ordered ZnS0.75Te0.25 (space group Cm) was studied in HSE06@PBE, where its computed band gap E_g equals 1.69 eV. Experimentally, GaAlO3 (alloy, R-3c) has a band gap of 6.45 eV (film, XPS energy-loss onset). Within PBE+D3(BJ), GaAlO3 (space group R-3) is found to have a computed band gap E_g of 3.80 eV. Within DFT (r2SCAN), PdNi3SiGe3 (space group Pm) (+3.38% shear strain between [001] and [010]) is found to have a computed band gap E_g of 0.00 eV. Experiment gives ZnSe (zincblende, F-43m) a band gap of 2.82 eV (0 K). Within r2SCAN+D3(BJ), zinc selenide (space group P63/mmc) is found to have a computed band gap E_g of 0.00 eV. As measured, MoS1.5Se0.5 (alloy, P63/mmc) has an optical gap of 1.79 eV (1 layer, photoluminescence). ordered MoS1.5Se0.5 (space group Pmm2) (+3.6% biaxial strain in the (010) plane) was studied in DFT (PBE), where its computed band gap E_g equals 0.19 eV. Bi4SbO4I (space group C2/m) was studied in HSE06+D3(BJ)-ATM, where its computed band gap E_g equals 0.00 eV. Within DFT (LDA), InPbTe (space group R-3m) (at 4.5 GPa) is found to have a computed band gap E_g of 0.00 eV. As measured, ZnS (F-43m) has a band gap of 3.54 eV (zincblende, 300 K, direct). sphalerite (zinc sulfide) was studied in GW (G0W0@PBEsol), where its computed band gap E_g equals 3.33 eV.